At the r2SCAN+D3(BJ)-ATM level, C4H8N2O2Se (space group P-1) (+1% biaxial strain in the (010) plane) shows a theoretical bandgap energy of 2.59 eV.
At the DFT-r2SCAN level, I1 In2 Li1 Te3 (space group Cm) (remark: doubtful) shows a directionally averaged hole effective mass (harmonic mean) of 0.509 m_e.
At the DFT-r2SCAN level, Cu1 Ga2 Te4 (space group P-42m) shows a D_calc of 5.729 g/cm³, an average nearest-neighbor distance of 2.593 angstrom, a cell parameter a of 5.752 angstrom, a unit-cell parameter c of 6.249 angstrom and an average of the 4 shortest interatomic distances from the Cu site of 2.578 angstrom.
According to DFT-r2SCAN, Mo8 Nb1 Ta1 (space group P4/m) (+1% biaxial strain in the (100) plane, other dimensions held) has a theoretical bandgap energy of 0.00 eV.
At the HSEsol level, Hf2 Se1 (space group P6_3/mmc) shows an atomic volume of 20.3 Å³/atom.
According to HISS, Co1 In1 Re1 (space group I4mm) (on the lattice of MnCoIn) has a theoretical bandgap energy of 0.00 eV.
According to PET-MAD-S 1.6 (machine-learned potential), Mo3 Se8 Ta1 (space group Imm2) (remark: doubtful: it includes the strain energy of another functional's geometry) has an E_form of -0.79 eV per atom.
At the DFT-PBEsol level, Ag1 Cd1 Cu1 Pb1 Se2 Te2 (space group P1) shows a near-Fermi-level density of states (DOS, window half-width ≈ 0.2 eV) of 0.249 states/eV per atom.
According to DFT-PBEsol, Ge1 O4 Si1 (space group P-42_1m) (-0.8% biaxial strain in the (100) plane) has a unit-cell parameter c of 5.536 angstrom, a D_calc of 5.330 g/cm³, an average nearest-neighbor distance of 1.788 angstrom, a minimum distance from O to its nearest neighbors of 1.771 angstrom, a longest O bond length in the first coordination shell of 1.891 angstrom and a strain along the (100) plane normal of 0.829 %.
Experimentally, TaNi3 (Pmmn) has a = 4.25, b = 5.114, c = 4.542 Å (diffraction, on the paper's own axes). According to DFT-r2SCAN, TaNi3 (space group Pmmn) has a cell parameter a of 4.211 angstrom, a cell parameter along the b axis of 5.063 angstrom, a unit-cell parameter c of 4.509 angstrom, a D_calc of 12.33 g/cm³, an average nearest-neighbor distance of 2.505 angstrom and a minimum distance from Ta to its nearest neighbors of 2.536 angstrom.
According to DFT-r2SCAN, BaSrAu2Sn (space group Imm2) (Imm2 order with 47% unlike pairs) has an atomic volume of 28.9 Å³/atom.
According to DFT-r2SCAN, Ga1 Ru1 V1 (space group P6_3/mmc) has a bulk modulus K of 217 GPa.
At the AM05 level, Al3 Rh5 (space group Cmmm) shows a near-Fermi-level density of states (DOS, window half-width ≈ 0.2 eV) of 0.678 states/eV per atom.
According to DFT-PBEsol, Ga1 Ni2 O6 P1 (space group R3) (remark: without LO-TO splitting) has an ω_max(Γ) of 733 1/cm.
According to DFT-PBEsol, Cs1 P1 Zn1 (space group P-6m2) (-2.4% uniaxial strain along [1-100], other dimensions held) (remark: doubtful) has an average electron effective mass of 0.34 m_e.
At the TM level, O1 Sc3 (space group P6_3/mcm) shows an atomic volume of 18.2 Å³/atom.
At the DFT-PBEsol level, Au1 Cl4 Na5 (space group C2/m) (remark: doubtful) shows a directionally averaged hole effective mass (harmonic mean) of 0.942 m_e.
At the DFT-HSE06 level, Cd3 O8 Si2 Sn1 (space group C2/m) shows a theoretical bandgap energy of 2.66 eV.
In the lab, HfO2 (phase not stated) shows a band gap of 5.6 eV (approximate, gate dielectric). At the DFT-HSE06 level, o-HfO2 (space group Pca2_1) (-0.75% uniaxial strain along [001]) shows a theoretical bandgap energy of 6.10 eV.
At the SevenNet-l3i5 (machine-learned potential) level, RuNiGe2Si2 (space group R-3m) shows a second-order elastic constant C44 of 18.37 GPa, a Poisson's ratio (Hill) of 0.459, a longitudinal wave speed cL in a polycrystal of 4.973 km/s, a polycrystalline transverse sound velocity of 1.364 km/s and a ΘD (elastic) of 187.0 K.
In the lab, SrFeO3 (Pm-3m) shows a band gap of 0.0 eV (film, ellipsometry). At the DFT-PBEsol level, cubic perovskite SrFeO3 (space group Pm-3m) (+2% biaxial strain in the (001) plane, other dimensions held) shows a theoretical bandgap energy of 0.00 eV.
According to M06-SX, Cs1 K1 Mg4 Na2 P4 (space group I4mm) has a theoretical minimum direct band gap of 1.900 eV.
According to MS-B86bl, L21 MnFe2Si (+3% biaxial strain in the (001) plane) (remark: doubtful: the reference from which the result counts may be unsound) has an energy difference ΔE with respect to the unstrained lattice of 0.531 meV/atom.
At the DFT-r2SCAN level, Cs2 F6 Fe1 Rb1 (space group I4/m) shows a maximum spin magnetic moment on a single atom of 4.265 Bohr magnetons.